First-principles data

1. GaAl$_2$Lu$_2$N$_5$ [R-3m], -2.4% uniaxial deformation along [1-100]: PET-OMAD-S (machine-learned potential) volume 10.2 Å³ per atom
2. LaKO$_2$ [P6$_3$/mmc]: PBE0 bulk modulus 70 GPa
3. SnGeSeTe [R3m]: BEEF-vdW volume 30.1 Å³ per atom
4. PoTeSe$_4$ [P2/m]: HSE06+D3(BJ) computed band gap 0.63 eV
5. WNbS$_2$Te$_2$ [P-6m2]: DFT-LDA density of states within about 0.2 eV of the Fermi level 0.828 states/eV per atom
6. perovskite lanthanum scandate, (001)-plane biaxial strain: -0.8%: r2SCAN+SOC volume 13.2 Å³ per atom [experiment: unstrained LaScO3 (Pnma): volume = 13.31 Å³/atom (diffraction)]
7. Al$_2$InScN$_4$ [P-4m2], at p = 7.5 GPa: SevenNet-0 (machine-learned potential) (remark: without LO-TO splitting) top optical phonon 734 cm⁻¹
8. Nb$_2$LiNaO$_4$ [P-6m2], periodic 2/2 multilayer: GGA-PBEsol elastic Debye temperature 659.7 K
9. SiSe$_2$F$_5$ [C2/m], +1.5% shear deformation between [100] and [010]: r2SCAN+D3(BJ) density of states within about 0.2 eV of the Fermi level 0.111 states/eV per atom, energy relative to the unstrained cell 0.360 meV/atom, shear stress 0.489 GPa
10. Sr2CuO2Cl [R-3m]: DFT-LDA computed band gap 2.54 eV
11. AuAgIn4 [P4/mmm]: TM density of states within about 0.4 eV of the Fermi level 0.343 states/eV per atom
12. MgBaO$_2$ [P4/nmm]: vdW-DF3-opt2 (remark: doubtful) hole mass (harmonic mean over directions) 1.532 m_e